{"formula": "FeZnSn2O6", "sg": "R3, No. 146", "xc": "DFT-r2SCAN", "E_f [eV atom⁻¹]": -1.66}
{"formula": "V2Ti3Hf2N7", "sg": "R3m, No. 160", "xc": "PET-OMat-S (machine-learned potential)", "volume [Å³ per atom]": 10.0}
{"formula": "ZnTaNi2", "sg": "P4/mmm, No. 123", "xc": "optB86b-vdW", "density of states within about 0.2 eV of the Fermi energy [states/eV per atom]": 0.592}
{"formula": "Rh3Ni2", "sg": "R-3m", "xc": "DFT-r2SCAN", "E_f [eV atom⁻¹]": 0.06}
{"formula": "SnSi2O6", "sg": "C222, No. 21", "case": "+2.4% (001) biaxial strain", "xc": "DFT-r2SCAN", "a-axis lattice constant [Å]": 5.313, "lattice constant b [Å]": 9.784, "unit-cell edge length c [Å]": 5.677, "ρ [g cm⁻³]": 3.049, "average distance from each atom to its closest neighbor [Å]": 1.652, "d_min(O–first shell) [Å]": 1.617}
{"formula": "LiBiO3", "sg": "R3c, No. 161", "case": "at the lattice parameters of LiNbO3", "xc": "RS-DDH", "calculated Eg (direct) [eV]": 2.372, "expt.": "unstrained LiBiO3 (Pccn): optical gap 1.7 eV (diffuse reflectance)"}
{"formula": "ScRuZn5", "sg": "P4/mmm, No. 123", "xc": "vdW-DF2", "E_f [eV atom⁻¹]": -0.19}
{"formula": "C2H6Cl5TaTe", "sg": "Cmc21, No. 36", "case": "at a pressure of 1 GPa", "xc": "rVV10", "volume [Å³ per atom]": 16.3, "expt.": "C2H6Cl5TaTe (Cmc21) at ambient pressure: volume 17.25 Å³/atom (100 K, diffraction)"}